Calculated properties

rev-vdW-DF2 gives tetragonal Zr-V-Ru compound ZrV2Ru3 (P4/mmm, no. 123) (remark: doubtful: it includes the strain energy of another functional's geometry) a ΔE_f of -0.3 eV/atom. optPBE-vdW predicts that hexagonal niobium gallium nitride (Nb2GaN) (P63/mmc, no. 194) (remark: doubtful: it includes the strain energy of another functional's geometry) has a ΔE_f of -0.7 eV/atom. LDA predicts that trigonal Pd-Ag-Sn compound PdAg5Sn2 (P3m1, no. 156) has a ΔE_f of 0.0 eV/atom. OFR2 gives orthorhombic Ti-Ru-Al compound TiRu3Al2 (Cmmm, no. 65) (remark: doubtful: it includes the strain energy of another functional's geometry) a ΔE_f of -0.7 eV/atom. SevenNet-l3i5 (machine-learned potential) predicts that orthorhombic lanthanum scandium aluminum oxide (LaScAl2O6) (Imm2, no. 44) has a ΔE_f of -3.2 eV/atom. HSE06 predicts that Sc4BiTe3 (Cmmm) has a ΔE_f of -1.1 eV/atom. OFR2 gives MgY2Ag (P4/mmm) (remark: doubtful: it includes the strain energy of another functional's geometry) a ΔE_f of -0.2 eV/atom. rev-vdW-DF2 gives a two-dimensional crystal of monoclinic ITeV (P21/m, no. 11) (1 layer) a ΔE_f of -0.4 eV/atom. r2SCAN+rVV10 predicts that Ba2V3O9 (P21) has a ΔE_f of -3.0 eV/atom. PBEsol predicts that orthorhombic Li3MnO4 (lithium manganate(V)) (Pmn21, no. 31) has a ΔE_f of -1.9 eV/atom. r2SCAN gives SrPtIn (Pnma) a ΔE_f of -0.9 eV/atom. WC predicts that tetragonal Sc-Pt-Cu compound ScPtCu (I4mm, no. 107) has a ΔE_f of -0.7 eV/atom. LDA gives orthorhombic Ca-Ag-Ga compound Ca6AgGa5 (Cmmm, no. 65) (remark: doubtful: it includes the strain energy of another functional's geometry) a ΔE_f of -0.5 eV/atom. PBEsol gives triclinic Nb-Mo-Co-Pt compound NbMoCo5Pt (P1, no. 1) a ΔE_f of -0.2 eV/atom. r2SCAN+D3(BJ) gives HfTaV2S8 (P2/m) a ΔE_f of -1.3 eV/atom. PET-MAD-S 1.6 (machine-learned potential) gives orthorhombic Bi4CdMg3Na2Rb2 (Fmm2, no. 42) a ΔE_f of -0.5 eV/atom. revTPSS gives indium vanadate-III (remark: doubtful: it includes the strain energy of another functional's geometry) a ΔE_f of -2.0 eV/atom. PBEsol gives Ni3ZnO7 (R-3) a ΔE_f of -0.9 eV/atom. TM predicts that trigonal SeTaTe (P3m1, no. 156) (remark: doubtful: it includes the strain energy of another functional's geometry) has a ΔE_f of -0.6 eV/atom. r2SCAN predicts that Z phase (CrNTa) has a ΔE_f of -0.8 eV/atom. PBEsol predicts that SrPd2Au4 (I4/mmm) has a ΔE_f of -0.4 eV/atom. r2SCAN predicts that tetragonal ordered AgCl0.5Br0.5 (I-42d, no. 122) has a ΔE_f of -0.5 eV/atom. SG4 predicts that tetragonal BeGeMgP4Pb (I-4, no. 82) has a ΔE_f of -0.1 eV/atom. PBEsol gives Cd2SiF8 (C2/m) a ΔE_f of -2.6 eV/atom. PBEsol gives monoclinic niobium titanium carbide (Nb5TiC6) (C2/m, no. 12) a ΔE_f of -0.7 eV/atom. r2SCAN+SOC gives tetragonal hafnium palladium hydride (Hf2PdH2) (I4/mmm, no. 139) (remark: doubtful: it includes the strain energy of another functional's geometry) a ΔE_f of -0.6 eV/atom. PET-OMat-S (machine-learned potential) gives orthorhombic Ni-Yb compound NiYb (Pnma, no. 62) (remark: doubtful: it relaxed to a cell whose proportions differ from the given one's by over 8%) a ΔE_f of -0.5 eV/atom. In experiments on it, the formation enthalpy is -56 kJ/mol, or -0.2902 eV/atom (direct reaction calorimetry). r2SCAN+D3(BJ) predicts that monoclinic S3Se5Sn2V2 (Cm, no. 8) (remark: doubtful) has a ΔE_f of -0.7 eV/atom. vdW-DF2 gives rhombohedral Rh-Co-Pt compound Rh2Co4Pt (R3m, no. 160) (remark: doubtful: it includes the strain energy of another functional's geometry) a ΔE_f of 0.2 eV/atom. HSE06 gives rhombohedral Ba-Zn-Al compound BaZn2Al (R3m, no. 160) (remark: doubtful: it includes the strain energy of another functional's geometry) a ΔE_f of -0.2 eV/atom. r2SCAN+SOC predicts that tetragonal Rh-Pt compound RhPt8 (I4/mmm, no. 139) has a ΔE_f of 0.0 eV/atom. vdW-DF3-opt2 gives orthorhombic zirconium gallium nitride (Zr3GaN) (Cmcm, no. 63) (remark: doubtful: it includes the strain energy of another functional's geometry) a ΔE_f of -1.2 eV/atom.